DFT results

We ran PBEsol on ordered PtGe₀.₅Si₀.₅ in Pmn2₁ ((010)-plane biaxial strain: +2%) and found that its calculated band gap Eg is 0.00 eV. We ran r2SCAN on TiNbO4 in P-4m2 (at 3 GPa) and found that its calculated band gap Eg is 0.00 eV. We ran PBE on CsRbMg₂Cl₆ in P6̄m2 and found that its calculated band gap Eg is 4.99 eV. We ran r2SCAN on Pb₂HfTiO₆ in Pmm2 and found that its calculated band gap Eg is 2.70 eV. We ran PW91 on MgScGaSnN4 in Pm (+2.4% biaxial strain in the (100) plane) and found that its calculated band gap Eg is 1.00 eV. When SiGe in P3m1 (-1% biaxial strain in the (10-10) plane) is calculated with PBEsol0, the calculated band gap Eg is 1.49 eV. When Si0.5Ge0.5 (alloy, amorphous) is measured, the optical gap is 1.45 eV (film, hydrogenated a-Si,Ge:H, about 50 at.% Ge, glow discharge, Tauc plot). When B₄N₃P in Cm (ε_biax = +1.5% in the (001) plane, all other strains zero) is calculated with GFN1-xTB (tight binding), the calculated band gap Eg is 3.33 eV. When GeSi₂O₆ in C222 (uniaxial strain ε = +0.5% along [100]) is calculated with HSE06@PBE (remark: doubtful: the step to a band edge, which was taken from another method's bands, may not hold here), the calculated band gap Eg is 6.69 eV. We ran LDA on AlInGa₂O₆ in P3̄m1 and found that its calculated band gap Eg is 2.14 eV. We ran LDA on Ga₂Al₂PAs₃ in P4̄m2 ((001)-plane biaxial strain: +0.5%) and found that its calculated band gap Eg is 1.05 eV. We ran PBE on Pb₂ZrNbO₆ in P4/mmm (uniaxial [100] strain of +2.4%, laterally clamped) and found that its calculated band gap Eg is 0.00 eV. When Mg₄SnSiO₈ in F4̄3m is calculated with LAK, the calculated band gap Eg is 4.22 eV. When Ni₃TeO₆ in R3 is calculated with PBE, the calculated band gap Eg is 0.38 eV. When it is measured, the band gap is 2.6 eV (single crystal, optical transmittance). We ran AM05 on Li6SiWTe8 in P-42m and found that its calculated band gap Eg is 0.00 eV. We ran WC on ordered AlP₀.₅As₀.₅ in P3m1 and found that its calculated band gap Eg is 1.62 eV. We ran GW (G₀W₀@PBE) on Mg₃CTe in Pm3̄m ((001)-plane biaxial strain: -2.4%) and found that its calculated band gap Eg is 0.91 eV. When B2 CuZr ((111)-plane biaxial strain: +1.5%) is calculated with LDA (VWN), the calculated band gap Eg is 0.00 eV. When Ge₅Si₉ in R3m ((101̄0)-plane biaxial strain: -1%) is calculated with GFN1-xTB (tight binding), the calculated band gap Eg is 0.15 eV. When Cu₂ZnSnSe₄ in I4̄2m (uniaxial [100] strain of +1.6%, laterally clamped) is calculated with PBE, the calculated band gap Eg is 0.00 eV. In experiments on unstrained Cu2ZnSnSe4 (tetragonal, I-4), the band gap is 1.0 eV. We ran HSE06 on a sheet of AlBCO and found that its calculated band gap Eg is 2.43 eV. We ran HSE03+SOC on In2AsSb in P-4m2 (remark: doubtful: so small a gap may close between the k-points) and found that its calculated band gap Eg is 0.07 eV. When InAs0.50Sb0.50 (alloy, zinc blende, F-43m) is measured, the band gap is 0.11 eV (film, 5 K, magneto-infrared transmission). When InGa₄AlP₆ in R3 ((0001)-plane biaxial strain: -1%) is calculated with LDA, the calculated band gap Eg is 1.24 eV. We ran GLLB-SC on InGa2N3 in P3m1 (+2% biaxial strain in the (0001) plane) and found that its calculated band gap Eg is 1.10 eV. When ThNi2P2 in P4/nmm (+1.5% biaxial strain in the (100) plane) is calculated with PBEsol, the calculated band gap Eg is 0.00 eV.